DFT results

Zr₃VN₂ (space group Amm2, no. 38) | PBEsol+DMFT | calculated electronic band gap: 0.00 eV
In₂ZnGeN₄ (space group I4̄, no. 82) | PET-OMAD-S (machine-learned potential) | volume: 13.3 A^3/atom
ThNF (space group R3̄m, no. 166), +2.25% equibiaxial strain in (0001) | DFT-HSE06 (remark: without LO-TO splitting) | highest-frequency Γ mode without LO–TO splitting: 588 cm⁻¹
Sn2Sb2STe4 (space group P-3m1) | rVV10 | B0: 38 GPa
NbZr₅C₆ (space group P3̄m1, no. 164) | SG4 | volume: 12.4 A^3/atom
δ-WN, +2% equibiaxial strain in (101̄0) | DFT-PBEsol | volume: 10.3 A^3/atom [experiment: unstrained WN (P-6m2): volume = 10.23 Å³/atom (diffraction)]
ordered Sn₀.₆Si₀.₄ (space group Imm2, no. 44) | DFT-r2SCAN | lowest ω_opt(Γ) (< 0 if imaginary): 39.62 cm⁻¹
SrMoF6 (space group I4/m) | DFT-PBEsol (remark: without LO-TO splitting) | highest-frequency Γ mode without LO–TO splitting: 634 cm⁻¹
TaPtCu₄ (space group F4̄3m, no. 216) | DFT-r2SCAN | volume: 12.8 A^3/atom
ordered AlAs₀.₄Sb₀.₆ (space group I4̄m2, no. 119), -2% equibiaxial strain in (001) | r2SCANh | calculated electronic band gap: 1.58 eV
BAl₃P₃Sb (space group P3m1, no. 156) | DFT-r2SCAN | lowest ω_opt(Γ) (< 0 if imaginary): 57.19 cm⁻¹
Hf₂TiRh (space group P4/mmm, no. 123), in the Hf₂MnRh lattice | WC | DOS near EF (about ±0.2 eV): 1.171 states/eV per atom | mean carrier speed at the Fermi energy: 3.075 10⁵ m/s
ordered W₀.₅Mo₀.₅N (space group P3m1, no. 156) | DFT-HSE06 | θD from elastic constants: 412.4 K
YCu₃Al₂ (space group Cmmm, no. 65) | DFT-PBEsol | DOS near EF (about ±0.2 eV): 0.385 states/eV per atom | Voigt–Reuss–Hill shear modulus: 66.17 GPa | VRH-averaged elastic modulus E: 166.6 GPa | direction-averaged ωp: 5.360 eV | ρ × λ (directional average): 11.71 10⁻¹⁶ Ω m² | VRH Poisson's ratio: 0.259
Pd₆CuAu₂Zn₃ (space group Cmmm, no. 65) | DFT-PBEsol | DOS near EF (about ±0.4 eV): 0.295 states/eV per atom
A15 Ta₃Au | HSE12 | lowest ω_opt(Γ) (< 0 if imaginary): 80.26 cm⁻¹